crystal & space group & case & expt. & method & remark & calculated E$_{g}$ [eV] \\
\hline
Zr$_{2}$TaFe & - & (110)-cut slab, approximately 9 Å thick & - & HSE06 & - & 0.00 \\
Sn5S2Se8 & C2/m & sheet, 2 layers & bulk SnS0.4Se1.6 (alloy, P-3m1): optical gap = 1.41 eV (300 K, piezoreflectance) & HSE06+D3 & - & 1.57 \\
monoclinic K$_{6}$H$_{4}$ClF & C2/m, No. 12 & - & - & HSE06 & - & 4.61 \\
InCuHfSeS2 & P21/m & - & - & HSE06 & - & 1.18 \\
HfNb2Si2 & - & (100) film, about 10 Å thick (on the ordered crystal's own axes), with Zr for the outermost Nb & - & mBEEF & - & 0.00 \\
orthorhombic MgHgZn$_{6}$S$_{4}$Se$_{4}$ & Fmm2, No. 42 & - & - & r²SCAN & - & 1.74 \\
MoCo$_{2}$Pt & - & (100)-cut slab, approximately 7 Å thick & - & LDA & - & 0.00 \\
tetragonal lithium gallate (LiGaO$_{2}$) & I$\bar{4}$2d, No. 122 & - & LiGaO2 (orthorhombic, Pna21): band gap = 5.6 eV & r2SCAN+D3(BJ)-ATM & - & 3.99 \\
rhombohedral cesium strontium bromide (CsSrBr$_{3}$) & R$\bar{3}$, No. 148 & - & - & HSE06 & - & 5.71 \\
tetragonal CaMgLa$_{4}$Zn$_{6}$ & I4/mmm, No. 139 & - & - & HSE03 & - & 0.00 \\
tetragonal Ti$_{4}$VN$_{4}$ & I4/m, No. 87 & - & - & TM & - & 0.00 \\
rhombohedral KTlO$_{2}$ & R$\bar{3}$m, No. 166 & (11$\bar{2}$0) face, 8.6 Å thick & - & HISS & - & 3.14 \\
rock-salt yttrium nitride & Fm$\bar{3}$m, No. 225 & - & band gap = 1.5 eV & TPSS & - & 0.19 \\
orthorhombic ScPd$_{4}$ZnIn$_{2}$ & Immm, No. 71 & - & - & MS1 & - & 0.00 \\
monoclinic SnMoSe$_{4}$ & Cm, No. 8 & two-dimensional crystal, 1-layer-thick film & - & rVV10 & - & 0.00 \\
rhombohedral Zr$_{3}$TaSe$_{8}$ & R$\bar{3}$m, No. 166 & two-dimensional crystal, 2 layers thick & - & HSE06+D3(BJ) & - & 0.00 \\
orthorhombic HgZn$_{2}$O$_{3}$ & Fdd2, No. 43 & (010) face, 5.1 Å thick & - & HSE06 & - & 3.19 \\
fluorite-type PtSn$_{2}$ & - & (110) face, 6.8 Å thick & - & PBEsol & - & 0.00 \\
cubic MgInBi & F$\bar{4}$3m, No. 216 & (110) face, 7.4 Å thick & - & HSEsol & - & 0.00 \\
Ba3In2P4 & C2/m & - & - & r²SCAN & - & 0.49 \\
monoclinic ZrSe$_{2}$Cl$_{2}$ & C2/m, No. 12 & two-dimensional crystal, 1-layer-thick film & - & HSE12 & - & 2.71 \\
cubic Ba$_{2}$As & Fm$\bar{3}$m, No. 225 & (110) face, 8.2 Å thick & - & HSE06 & - & 0.00 \\
tetragonal In$_{5}$N$_{2}$P$_{2}$Sb & I$\bar{4}$m2, No. 119 & (100) face, 3.9 Å thick & - & HISS & doubtful: the gap is so narrow that the bands may be crossed or inverted & 0.05 \\
orthorhombic Co$_{6}$GaAl$_{5}$ & Cmmm, No. 65 & (010) face, 12.0 Å thick & - & r2SCAN+rVV10 & - & 0.00 \\
half-Heusler GdPdBi & - & (110) face, 4.7 Å thick & bulk GdPdBi (F-43m): band gap = 0.08 eV (polycrystal, Arrhenius slope of high-temperature resistivity) & HSE06 & - & 0.37 \\
SiTe & P-3m1 & sheet, 1 layer & bulk SiTe (amorphous): optical gap = 1.24 eV (mobility edge to mobility edge transition, pump-probe reflectivity) & LDA & - & 0.00 \\
Y$_{2}$ScRh$_{3}$ & - & (010)-cut slab, thickness ≈ 14 Å, indexed as {110} in the underlying cubic cell, Co substituted for the outermost Rh & - & HSE06 & - & 0.00 \\
tetragonal TiVC & I$\bar{4}$m2, No. 119 & (100) face, 4.1 Å thick & - & HSE06 & - & 0.17 \\
orthorhombic Au$_{4}$Al & Cmmm, No. 65 & (010) face, 9.7 Å thick & bulk Au4Al (cubic): band gap = 0 eV (metallic, no gap) & HSE06 & - & 0.00 \\
rhombohedral MnHgTe$_{2}$ & R$\bar{3}$m, No. 166 & - & - & HSEsol & - & 0.00 \\
orthorhombic In$_{2}$BiTe & Cmcm, No. 63 & (001) face, 9.2 Å thick & - & HSE06 & - & 0.00 \\
TaWMo & - & (100)-cut slab, t ≈ 13 Å, outermost Mo atoms replaced with Nb & - & HSE06 & - & 0.00 \\